Computed values

Task: estimate the LDA result for CsO in Cmce (uniaxial strain ε = +0.75% along [010]).
Answer: atomic volume 24.0 Å3/atom
As measured, unstrained CsO (Immm) has a volume of 26.11 Å³/atom (diffraction).

Q: What does PET-OMat-S (machine-learned potential) give for C15 NbCr2 (uniaxial strain ε = +0.8% along [001])?
A: The atomic volume is 14.0 Å3/atom.
As measured, unstrained NbCr2 (Fd-3m) has a volume of 14.13 Å³/atom (diffraction).

Q: What does PET-OMat-S (machine-learned potential) give for FeB2O4 in C2/c (remark: not the ground state)?
A: The atomic volume is 8.3 Å3/atom.

Q: What does PBEsol give for CdIr2Sn2 in P-3m1?
A: The atomic volume is 19.1 Å3/atom.

Task: estimate the r²SCAN result for ordered WSi0.75Ge1.25 in Imm2 (at 5 GPa).
Answer: atomic volume 14.1 Å3/atom

Task: estimate the r2SCAN+D3(BJ) result for ordered Al0.5Ga0.5Sb in R3m (superlattice, 1/1 stacking).
Answer: atomic volume 28.7 Å3/atom

Q: What does BEEF-vdW give for Pt6Ag2B in Fm-3m?
A: The atomic volume is 15.6 Å3/atom.

Task: estimate the PBEsol result for Cd2Si2PAs3 in C2.
Answer: atomic volume 22.9 Å3/atom

Q: What does PBEsol give for GaAlS3 in R3c?
A: The atomic volume is 17.5 Å3/atom.

Q: What does LDA give for NaLiTe in P4/nmm?
A: The atomic volume is 23.3 Å3/atom.
Measurements on NaLiTe (Pnma) find a volume of 25.07 Å³/atom (diffraction).

Task: estimate the PBEsol result for AgIn2GaF6 in P-3m1.
Answer: atomic volume 18.5 Å3/atom

Task: estimate the SOGGA result for SrAgSn in P63/mmc.
Answer: atomic volume 26.1 Å3/atom

Q: What does r²SCAN give for Ti3GaC in Pm-3m?
A: The atomic volume is 14.3 Å3/atom.

Q: What does Stillinger-Weber (force field) give for Zn2Cd2SSe2Te in P1?
A: The atomic volume is 25.8 Å3/atom.

Q: What does PET-MAD-S 1.6 (machine-learned potential) give for Nb2VIr in Ama2?
A: The atomic volume is 16.0 Å3/atom.

Task: estimate the PET-MAD-S 1.6 (machine-learned potential) result for GaAlPBi in Pmm2.
Answer: atomic volume 25.8 Å3/atom

Q: What does PET-OMAD-S (machine-learned potential) give for LuScBiTe in P1?
A: The atomic volume is 26.7 Å3/atom.

Q: What does SevenNet-l3i5 (machine-learned potential) give for Au2ZnSiO4 in I-4?
A: The atomic volume is 13.9 Å3/atom.

Q: What does WC give for Y2ZrScP2 in Immm?
A: The atomic volume is 20.3 Å3/atom.

Q: What does PBEsol give for ScIn2AlN4 in I-4?
A: The atomic volume is 13.8 Å3/atom.

Task: estimate the PBEsol result for BeCdHgS3 in Cm.
Answer: atomic volume 21.2 Å3/atom

Task: estimate the HSE06 result for GaSc2AlN4 in Pmmm.
Answer: atomic volume 10.2 Å3/atom

Q: What does PBEsol give for ordered Mg0.25Cd0.75Se in P-43m?
A: The atomic volume is 27.7 Å3/atom.

Q: What does rVV10 give for SnIn2S2Te2 in R3m?
A: The atomic volume is 28.1 Å3/atom.